First-principles data

PBEsol gives yttrium orthoaluminate in R32 (+2.4% [1-100] uniaxial strain) a volume of 11.4 Å³ per atom. As measured, unstrained YAlO3 (P63/mmc) has a volume of 12.34 Å³/atom (diffraction).
PBE predicts that ScAlBN3 in P-3m1 has a volume of 10.4 Å³ per atom.